Computed values

* CuBS2 (Pna21): HSE06 hybrid DFT calculated energy band gap 3.4 eV; vs measured: CuBS2 (I-42d): band gap = 3.61 eV (powder, UV-Vis diffuse reflectance)
* monoclinic B₂BeS₄ (Pc): HSE06 hybrid DFT calculated energy band gap 3.8 eV
* monoclinic Al₂Ca₃GaGe₃KO₁₄ (Cm): HSE06 hybrid DFT calculated energy band gap 5.0 eV
* rhombohedral Mo₃NaSe₂Tc₃Te₆ (R3): HSE06 hybrid DFT calculated energy band gap 1.2 eV
* orthorhombic ordered Mg₀.₅Zn₀.₅SiP₂ (P222₁), start: r²SCAN: GW (G₀W₀@r2SCAN) calculated energy band gap 2.2 eV
* BaLa2ZnTe5 (I4/mcm): HSE06 hybrid DFT calculated energy band gap 0.8 eV
* tetragonal AlC₂P (I4̄2d): r2SCAN meta-GGA calculated energy band gap 1.7 eV
* monoclinic BaCu₃LaSb₄Th (Cc): HSE06 hybrid DFT calculated energy band gap 0.7 eV